First-principles data

magnesium indium sulfide [P4122]
functional: DFT (r2SCAN)
volume: 22.3 Å³ per atom
experiment: MgIn2S4 (Fd-3m): volume = 21.80 Å³/atom (diffraction)

cubic perovskite rubidium lead trichloride [Pm-3m]
functional: r2SCAN+rVV10
volume: 35.4 Å³ per atom